Calculations on a (100)-oriented surface of tetragonal ordered Mg₀.₄Cd₀.₂Zn₀.₄Se (space group I4̄m2) (8.2 Å film) with DFT (r2SCAN) yield a calculated bandgap energy of 2.36 eV.

With hybrid DFT (HSE06), we obtain for a (100)-oriented surface of monoclinic Co₂Pt (space group C2/m) (7.7 Å film) a calculated bandgap energy of 0.00 eV.

With HISS, we obtain for a (112̄0)-oriented surface of rhombohedral YNi₄Ga₂Al (space group R3̄m) (6.0 Å film) a calculated bandgap energy of 0.00 eV.

With DFT (LDA), we obtain for a (010)-oriented surface of orthorhombic zinc diphosphide (ZnP₂) (space group Pna2₁) (10.2 Å film) a calculated bandgap energy of 0.00 eV. Measurements on bulk ZnP2 (P41212) find a band gap of 2.18 eV (single crystal, 293 K).

With HSEsol, we obtain for a (112̄0)-oriented surface of trigonal TiV₃C₂P₂ (space group P3m1) (6.1 Å film) a calculated bandgap energy of 0.00 eV.

With hybrid DFT (HSE06), we obtain for the (001) surface of Ag2Te3 (space group Immm) (5.0 Å film) a calculated bandgap energy of 0.00 eV.

Calculations on a (112̄0)-oriented surface of rhombohedral InBiTe₂ (space group R3m) (11.0 Å film) with TASK yield a calculated bandgap energy of 1.06 eV.

Calculations on a (110)-oriented surface of tetragonal CaYPt₂ (space group P4/mmm) (9.8 Å film) with hybrid DFT (HSE06) yield a calculated bandgap energy of 0.00 eV.

With HSE12, we obtain for a (010)-oriented surface of monoclinic ordered Cd₀.₂₅Hg₀.₂₅Zn₀.₅Te (space group Cm) (8.8 Å film) a calculated bandgap energy of 2.49 eV.

With DFT-PBEsol, we obtain for a (001)-oriented surface of Ruddlesden-Popper strontium orthotitanate (12.5 Å film) a calculated bandgap energy of 2.01 eV. In the lab, bulk Sr2TiO4 (I4/mmm) shows a band gap of 3.52 eV (powder, 295 K, diffuse reflectance).

With DFT (r2SCAN), we obtain for a (100) slab of V₂MoAu (about 9 Å thick (on the ordered crystal's own axes), with Cu for the outermost Au) (remark: doubtful) a calculated bandgap energy of 0.00 eV.

Calculations on tetragonal ordered Ga₀.₂Al₀.₈As₀.₄Sb₀.₆ (space group I4̄m2) with DFT-PBEsol yield a calculated bandgap energy of 0.87 eV.

With mBEEF, we obtain for a (010)-oriented surface of orthorhombic NbCoP (space group Pnma) (5.4 Å film) a calculated bandgap energy of 0.00 eV.

With HSE12s, we obtain for the (10-10) surface of β-Cr2N (space group P-31m) (8.2 Å film) a calculated bandgap energy of 0.00 eV. As measured, bulk Cr2N (P-31m) has a band gap of 0 eV (metallic, no gap).

Calculations on a (110)-oriented surface of half-Heusler MgCuSb (6.5 Å film) with DFT (r2SCAN) yield a calculated bandgap energy of 0.00 eV.

With hybrid DFT (HSE06), we obtain for a (100) film of Ni2AgSn (about 9 Å thick ({0001} on the underlying hexagonal axes), with Ge for the outermost Sn) a calculated bandgap energy of 0.00 eV.

Calculations on Co2IrCu2Al3 (space group Pmm2) with DFT-PBEsol yield a calculated bandgap energy of 0.00 eV.

With optB88-vdW, we obtain for monoclinic Sc₄IrAu₂In (space group C2/m) a calculated bandgap energy of 0.00 eV.

Calculations on monoclinic InSb₃Se₂Te₄ (space group Pm) with r2SCAN+rVV10 yield a calculated bandgap energy of 0.43 eV.

Calculations on a (110)-oriented surface of tetragonal Sr₂CaBN₃ (space group P4/mmm) (7.8 Å film) with GW (G0W0@r2SCAN) yield a calculated bandgap energy of 2.40 eV.

Calculations on tetragonal La₂Cu₄P₃ (space group I4̄m2) with hybrid DFT (HSE06) yield a calculated bandgap energy of 0.00 eV.

Calculations on monoclinic ordered CrGaSe₁.₅S₁.₅ (space group Cm) with PBE0-1/3 yield a calculated bandgap energy of 2.66 eV.

With DFT (r2SCAN), we obtain for tetragonal strontium hafnate (SrHfO₃) (space group P4/mbm) a calculated bandgap energy of 4.28 eV. Experimentally, SrHfO3 (cubic perovskite, Pm-3m) has a band gap of 6.1 eV.

Calculations on tetragonal Ga₂Sn₂Bi (space group P4/mbm) with hybrid DFT (HSE06) yield a calculated bandgap energy of 0.00 eV.